DFT results

PW91 gives the (11-20) surface of BeGeAs2 [R3m] (5.7 Å film) a WF of 5.35 eV.

PBE0@PBE predicts that a (110)-oriented GaP surface (t$_{film}$ = 7.8 Å) has an ionisation energy of 6.16 eV. As measured, it has an ionisation energy of 5.98 eV (single crystal, (110) face, 1x1 surface).

HSE06@PBE gives LiF a calculated band gap of 11.41 eV. When LiF (Fm-3m) is measured, the band gap is 13.6 eV (direct).

DFT (PBE) predicts that CaF2 [I4/mmm] (under +1% of biaxial strain in the (001) plane) has a calculated maximum bandgap in the neighbourhood of the Fermi energy of 6.966 eV and a calculated E$_{LUMO}$ − E$_{HOMO}$ of 6.966 eV. In experiments on unstrained CaF2 (Fm-3m), the band gap is 12.0 eV.

PBE+D3(BJ) gives the (110) surface of CsRbSnBr6 [F-43m] (7.9 Å film) a calculated smallest direct gap of 1.669 eV.

DFT-LDA gives In16O23N [P1] a maximum atom-resolved spin moment of 0.546 μ_B.

PET-MAD-S 1.6 (machine-learned potential) gives K3NaGa6 [I4mm] (remark: doubtful: the cell and its end members may not have kept one structure) a K$_2$Ga$_3$–Na$_2$Ga$_3$ mixing energy (I4/mmm endmembers as reference) of 14.05 meV per atom.

DFT (PBEsol) predicts that the (11-20) surface of Ga2Al3As5 [Cm] (8.0 Å film) has a calculated smallest direct gap of 1.402 eV.

HSE06 hybrid DFT gives a (111) slab of ceria (CeO$_2$) (t$_{film}$ = 9.3 Å) an electron affinity χ of 3.67 eV. Experiment gives CeO2 (Fm-3m) an electron affinity of 4 eV (from conduction band minimum versus vacuum).

HSE06@PBE predicts that InGa$_2$P$_3$ [P6$_3$mc] has a calculated band gap of 1.69 eV.

PBE+D3(BJ) predicts that a neutral Al monovacancy (VAl) in Al$_2$SbBi [P$\bar{4}$m2] (32-atom supercell, elemental reference states) (remark: doubtful: it includes the strain energy of another functional's geometry) has a formation energy of 0.89 eV.

DFT (PBEsol) gives the (0001) surface of Mn3Sn [P63/mmc] (6.4 Å film) a DOS near E$_F$ (about ±0.2 eV) of 1.312 states/eV per atom, a spin polarisation of the electronic states near the Fermi level of -4.45 % and a maximum atom-resolved spin moment of 2.353 μ_B.